Calculated properties

Compound & Space group & Case & Method & Remark & Result & measured \\
\hline
LaCuO$_{3}$ & Pm$\bar{3}$m, No. 221 & - & r2SCAN+U & - & calculated least direct gap 1.04 eV & - \\
HoCu3Fe4O12 (holmium copper iron oxide) & Im-3, No. 204 & - & r2SCAN & - & formation energy -1.59 eV per atom & - \\
Rh$_{4}$AlSi$_{3}$ & R3, No. 146 & (10$\bar{1}$1) slab & the study of adsorption in HSE06 (starting from r2SCAN's structures) & - & adsorption energy of H by HSE06 -0.11 eV & - \\
Ba2Si5N8 & Pmn21 & - & r2SCAN+rVV10 & - & calculated band gap 3.27 eV & optical gap 3.98 eV (approximate) \\
Hf2Ta3Ge4 & P21/c & - & r2SCAN & - & volume 17.1 Å³ per atom & - \\
TiAl3-type Pd$_{3}$In & - & - & r2SCAN & - & net magnetic moment 0.00 μB per atom & - \\
raspite (PbWO4) & P21/c & neutral W vacancy, W-rich & r2SCAN & - & formation energy 12.64 eV & - \\
Li$_{2}$PbGeO$_{4}$ & I$\bar{4}$2m, No. 121 & start: r²SCAN & GW (G0W0 from r2SCAN) & - & calculated band gap 4.58 eV & - \\
AlAsO$_{3}$ & R$\bar{3}$, No. 148 & - & derived from HSE06, and from the study of doping limits (r2SCAN+rVV10, against HSE06's band edges) & - & span between the two doping limits 3.16 eV & - \\
CuAlTeSe & Cc, No. 9 & - & HSE06 & - & calculated band gap 2.18 eV & - \\
ordered Ga$_{0.875}$Al$_{0.125}$Sb & F$\bar{4}$3m, No. 216 & Ti$_\text{Ga}$ center & the study of a defect in HSE06 (with r2SCAN+rVV10's lattice and size correction) & - & defect's acceptor level by HSE06, above the valence-band top 0.62 eV; defect's deepest level by HSE06, from the nearer band edge 0.31 eV & - \\
alpha-Na$_{3}$PS$_{4}$ & - & - & HSE06 & - & calculated least direct gap 3.37 eV & band gap 4.05 eV (powder, UV-vis diffuse reflectance) \\
wurtzite-derived ZnTiN$_{2}$ & - & - & derived from a search for surface states (r2SCAN+rVV10) & may differ on a face or cut of like energy & share of the crystal's semilocal gap that the face keeps 63 % & - \\
Mg4In2N & I41/amd & neutral N vacancy, N-rich & r2SCAN & - & formation energy 2.29 eV & - \\
CsCuZrSe$_{3}$ & Cmcm, No. 63 & - & r2SCAN+rVV10 & - & volume 26.4 Å³ per atom & volume 26.32 Å³/atom (153 K, diffraction) \\
Ba$_{2}$SiS$_{4}$ & Pnma, No. 62 & - & the study of doping limits (r2SCAN, against HSE06's band edges) & - & n-type doping limit below the conduction-band bottom 1.43 eV & - \\